Calculated properties

Task: estimate the DFT-PBEsol result for Na<sub>2</sub>Bi<sub>2</sub>O<sub>2</sub>SSe (P4mm) (+0.75% uniaxial strain along [001]).
Answer: calculated E<sub>g</sub> (direct) 1.349 eV

Task: estimate the HSEsol result for BeZn<sub>4</sub>SeTe<sub>4</sub> (Imm2).
Answer: calculated E<sub>g</sub> (direct) 2.248 eV

Q: What does DFT-HSE06 give for ordered Ga<sub>0.6</sub>Al<sub>0.4</sub>P (I-4m2)?
A: The calculated E<sub>g</sub> (direct) is 2.399 eV.

Task: estimate the DD-r²SCANH result for Sc2ZnSiO6 (R3).
Answer: calculated E<sub>g</sub> (direct) 6.970 eV

Q: What does HISS give for AgCuIn<sub>2</sub>Se<sub>4</sub> (I-4)?
A: The calculated E<sub>g</sub> (direct) is 1.348 eV.
In the lab, AgCuIn2Se4 (alloy, I-42d) shows a band gap of 1.14 eV (film, optical absorption).

Q: What does rev-vdW-DF2 give for ordered Cd<sub>0.5</sub>Hg<sub>0.25</sub>Zn<sub>0.25</sub>S (R3m)?
A: The calculated E<sub>g</sub> (direct) is 0.526 eV.

Task: estimate the evGW@r²SCAN result for ordered In<sub>0.25</sub>Ga<sub>0.5</sub>Al<sub>0.25</sub>Sb (P-42m) (+2% biaxial strain in the (001) plane, other dimensions held).
Answer: calculated E<sub>g</sub> (direct) 0.585 eV

Task: estimate the HSE12s result for potassium dioxodithiomolybdate (C2/c).
Answer: calculated E<sub>g</sub> (direct) 3.248 eV